At the DFT-PBEsol level, Ga2NP in R-3m shows a V/N of 12.9 Å³ per atom. At the GW (G₀W₀@PBE) level, monoclinic As2S3 in #12 (on the lattice of As2Se3) shows a calculated direct band gap of 1.324 eV. When unstrained As2S3 (phase not stated) is measured, the smallest direct gap is 2.9 eV (single crystal, optical absorption and reflectivity). According to DFT-PBE, monoclinic PdCoB2 in #11 has a ΔHf of -0.13 eV atom⁻¹. At the MACE-MPA-0 (machine-learned potential) level, orthorhombic SnSi2CGe2 in #44 (+2% biaxial strain in the (001) plane) (remark: doubtful: it relaxed to a cell whose proportions differ from the given one's by over 8%) shows a V/N of 19.7 Å³ per atom. At the PW91 level, monoclinic PdNiAuAg in #8 shows a net spin moment of 0.12 μB/atom. According to DFT-PBEsol, BaTi2HfO6 in P4/mmm (at 4 GPa) has a N(E) within ~0.2 eV of EF of 0.447 states/eV per atom. At the PET-OMat-S (machine-learned potential) level, monoclinic HfTiO4 in #7 (-1.6% biaxial strain in the (001) plane) shows a lowest ω_opt(Γ) (< 0 if imaginary) of 119.0 cm⁻¹. At the DFT-PBEsol level, orthorhombic HfTaSiGe in #47 shows a N(E) within ~0.2 eV of EF of 0.418 states/eV per atom. According to PET-OMat-S (machine-learned potential), trigonal CrTiNbN3 in #156 has a V/N of 9.8 Å³ per atom. According to MACE-MPA-0+D3(BJ) (machine-learned potential), trigonal Zn2PCl in #156 has a lowest ω_opt(Γ) (< 0 if imaginary) of -55.65 cm⁻¹. According to HSE06+D3(BJ), monoclinic CdCuF3 in #10 (on the lattice of CaCuF3) has a calculated Eg of 2.38 eV. According to DFT-PBEsol, orthorhombic W2MoO9 in #65 (+3.38% shear strain between [001] and [100]) (remark: doubtful: the gap is so narrow that the bands may be inverted) has a directionally averaged hole effective mass (harmonic mean) of 1.865 m₀. According to DFT-PBE, cubic Cd4Al6O12S in #217 (-2% uniaxial strain along [111]) (remark: doubtful) has a directionally averaged hole effective mass (harmonic mean) of 5.715 m₀. According to PET-MAD-S 1.6+D3(BJ) (machine-learned potential), trigonal Mo2S3Se in #156 (-1% uniaxial strain along [0001]) has a strain energy of 0.328 meV/atom and a uniaxial normal stress (compression negative) of -0.598 GPa. According to SCAN, rock-salt AgBr in #225 has a V/N of 23.8 Å³ per atom. In the lab, it shows a volume of 24.04 Å³/atom (diffraction). According to DFT-PBEsol, orthorhombic VNbO4 in #65 (+2.4% biaxial strain in the (001) plane) has a V/N of 11.1 Å³ per atom. According to PET-OMat-S (machine-learned potential), tetragonal K2IBr in #123 has a bulk modulus of 12 GPa. According to DFT-PBE, SiGe in Cm (+1% biaxial strain in the (001) plane) has a longest Si–neighbour distance in the first coordination sphere of 2.456 Å and a strain along the (001) plane normal of -0.405 %. At the GW (G₀W₀@PBEsol) level, tetragonal GeSi3 in #115 shows a calculated Eg of 0.85 eV. At the DFT-HSE06 level, tetragonal Mn4Co4CN in #123 shows a net spin moment of 2.08 μB/atom. At the LDA (VWN) level, NaInBr4 in P3m1 (remark: doubtful: the gap is so narrow that the bands may be crossed or inverted) shows a calculated Eg of 0.06 eV. According to DFT-PBE, rutile NbO2 in #136 has a ΔHf of -2.55 eV atom⁻¹. Experimentally, it has a formation enthalpy of -797 kJ/mol (rutile type). At the DFT (LDA) level, tetragonal SiS2 (+1.5% biaxial strain in the (001) plane, other dimensions held) shows a mean nearest-neighbor separation of 2.136 Å, a minimum first-shell distance around S of 2.136 Å and a longest S–neighbour distance in the first coordination sphere of 2.136 Å. According to DFT-PBEsol, SnGeSi2O8 in P1 (+1.2% biaxial strain in the (001) plane) has a longest O–neighbour distance in the first coordination sphere of 1.962 Å and a strain along the (001) plane normal of -0.227 %. At the DFT (LDA) level, monoclinic Si2CO6 in #5 (-2.4% uniaxial strain along [010]) shows a longest Si–neighbour distance in the first coordination sphere of 1.637 Å and an average lateral strain of 0.621 %. According to EAM (force field), hcp Ta in #194 (remark: doubtful: it relaxed to a cell whose proportions differ from the given one's by over 8%) has a V/N of 17.7 Å³ per atom. In experiments on Ta (P-421m), the volume is 18.44 Å³/atom (295 K, diffraction). At the DFT (LDA) level, trigonal YAlGaN3 in #156 (on the lattice of YScGaN3) shows a directionally averaged hole effective mass (harmonic mean) of 0.496 m₀. At the DFT-PBE level, trigonal Cd5HgZn2Se8 in #156 (-1% uniaxial strain along [0001]) shows a strain energy of 0.616 meV/atom and a uniaxial normal stress (compression negative) of -0.637 GPa. At the DFT-r2SCAN level, tetragonal Li2CdSiTe4 in #82 (+2.25% shear strain between [100] and [001]) shows a directionally averaged hole effective mass (harmonic mean) of 0.452 m₀, a strain energy of 0.851 meV/atom and a shear stress component of 0.389 GPa. According to DFT-PBE, rhombohedral SnHgS2 in #160 has a directionally averaged hole effective mass (harmonic mean) of 0.760 m₀. According to HSE06@PBE, rhombohedral YGa3O6 in #146 (-1% biaxial strain in the (0001) plane) has a calculated Eg of 4.35 eV. At the DFT-PBEsol level, LaFeO3 in Imma (at 3 GPa) shows a net spin moment of 0.56 μB/atom. When LaFeO3 (orthorhombic perovskite, Pnma) at ambient pressure is measured, the saturation moment per atom is 0.0088 μB (single crystal, in a saturating field, weak ferromagnetic moment of canted antiferromagnet).